Calculated properties

IrPtCu2 [P4mm] by r2SCAN => calculated density 16.19 g/cm³, ⟨dNN⟩ 2.566 angstrom, a-axis lattice constant 2.714 angstrom, c 7.162 angstrom, average of the 12 shortest interatomic distances from the Pt site 2.702 angstrom
GaAgPtPd [I4/mmm] by r2SCAN => calculated density 13.00 g/cm³, ⟨dNN⟩ 2.657 angstrom, a-axis lattice constant 4.126 angstrom, c 14.38 angstrom, mean separation ⟨d⟩ between platinum and its 13 closest neighbors 2.828 angstrom, mean separation ⟨d⟩ between palladium and its 13 closest neighbors 2.826 angstrom
Ag3Na2KSbP [R3m] by BEEF-vdW => calculated energy band gap 0.67 eV
BaRhGa3 [I4mm] by r2SCAN => ρ0λ along c 23.55 10⁻¹⁶ Ω m²
Cu4Pd [I4/m], uniaxially strained by +1.5% along [001] by OFR2 => volume 12.1 Å³ per atom [observed: unstrained Cu4Pd (P42/m): volume = 12.44 Å³/atom (diffraction)]
In3Zn3Ag3Ti2Zr [Cmm2] by MACE-MPA-0 (machine-learned potential) => heat of formation -0.12 eV per atom
RhMoNb2 [Fm-3m] by HSE06 => density of states within about 0.2 eV of the Fermi energy 0.841 states/eV per atom, average band velocity magnitude at EF 3.915 10⁵ m/s
ZnCd2BeSe4 [R3m], keeping the BeCd2ZnS4 lattice by HISS+SOC => calculated direct gap Eg,dir 2.473 eV
Ta2NbCN2 [Pm] by r2SCAN => volume 11.7 Å³ per atom
Cu4InLa3O8 [R-3m] by PBEsol => maximum phonon frequency at Γ (simulation cell) 651.2 cm^-1, mixing enthalpy with respect to R-3m LaCuO2 and R-3m InCuO2 48.44 meV per atom, Voigt–Reuss–Hill shear modulus 27.05 GPa, Hill-averaged Young's modulus 75.17 GPa, elastic stiffness c11 157.8 GPa, elastic stiffness c12 74.29 GPa
FeAg2Br4 [Cmmm] by PBEsol => magnetization M 0.57 μ_B/atom
Cu2GeS3 [Cmc21] by r2SCAN => heat of formation -0.42 eV per atom [observed: Cu2GeS3 (Cc): formation enthalpy = -226 kJ/mol (298 K, EMF)]
LaBa3 [P4/mmm] by PBEsol => calculated energy band gap 0.00 eV
BaScMg2In2 [P-3m1] by PET-OMat-S (machine-learned potential) => heat of formation -0.30 eV per atom
MgAg2Sr2O2Se2 [I4/mmm] by MACE-MPA-0+D3(BJ) (machine-learned potential) => heat of formation -1.80 eV per atom
ruthenium monoboride [P-6m2], ε_biax = +2% in the (10-10) plane, all other strains zero by HSE06 => softest optical mode frequency at q = 0 (negative if unstable) 493.4 cm^-1